Compound & Symmetry & System & Theory & Remark & Result & observed \\
\hline
TaWTe4 & - & sheet, +3% biaxial strain in its plane & DFT-PBE & - & mean NN distance 2.775 Å; vertical distance between the top and bottom atoms 3.685 Å; minimum first-shell distance around Ta 2.807 Å; first-shell Ta bond distance (max.) 2.847 Å & - \\
GeBiSb3Te7 & P3m1 & - & DFT-r2SCAN & - & computed direct band gap 0.462 eV & - \\
CoCr2O4 & F-43m & - & rigid-ion Morse (force field) & - & V/N 11 Å³ per atom & CoCr2O4 (Fd-3m): volume = 10.34 Å³/atom (diffraction) \\
cubic TaPb$_2$ScO$_6$ & - & - & DFT-r2SCAN & - & electron effective mass m* 0.29 m0 & - \\
chalcopyrite InCuSe$_2$ & #122 & +1% (001) biaxial strain & DFT-PBEsol & - & V/N 24 Å³ per atom & unstrained InCuSe2 (I-42d): volume = 24.30 Å³/atom (293 K, diffraction) \\
SnSi5 & P3m1 & - & PET-MAD-S 1.6 (machine-learned potential) & - & bulk modulus 76 GPa & - \\
PtCo$_2$Ir & #119 & +0.5% (100) biaxial strain & DFT-PBEsol & - & magnetic moment per atom 0.8 Bohr magnetons per atom & - \\
MnFe2Co & Pmmm & - & DFT-PBEsol & doubtful: it includes the strain energy of another functional's geometry & formation enthalpy 0.1 eV atom⁻¹ & - \\
InScAlN3 & P21 & on the lattice of InGaAlN3 & DFT-HSE06 & - & computed direct band gap 4.460 eV & - \\
K$_2$Se & #225 & with the lattice vectors of Rb$_2$Se & r²SCAN+D4 & - & computed direct band gap 2.306 eV & - \\
NbAs & #109 & -2% (110) biaxial strain & PET-OMat-S (machine-learned potential) & - & elastic strain energy 17.65 meV/atom; ⟨σ$_∥$⟩ (tension positive) -8.196 GPa & - \\
BeCuO2 & I-42d & - & MACE-MPA-0 (machine-learned potential) & - & elastic stiffness coefficient c$_{44}$ 74.91 GPa; isotropic Poisson ratio (VRH) 0.344; aggregate compressional wave velocity V$_P$ 6.732 km s⁻¹; shear sound speed (polycrystalline) 3.281 km s⁻¹; Debye temperature derived from elastic moduli 527.9 K & - \\